{"formula": "nickel orthovanadate (Ni3V2O8)", "sg": "#64", "xc": "r2SCAN+U", "remark": "the magnetic order is undecided", "maximum local magnetic moment [μ_B]": 1.68, "μ0M [T]": 0.17, "energetic preference for ferromagnetism over the lowest-lying alternative ordering [meV per magnetic atom]": 0.0, "lab value": "ordered moment = 2.4 μB (single crystal, for Ni, 0.1 K, single-crystal neutron diffraction)"}
{"formula": "Li3UO4", "sg": "#139", "xc": "r2SCAN+U", "maximum local magnetic moment [μ_B]": 0.84, "μ0M [T]": 0.00, "energetic preference for ferromagnetism over the lowest-lying alternative ordering [meV per magnetic atom]": -4}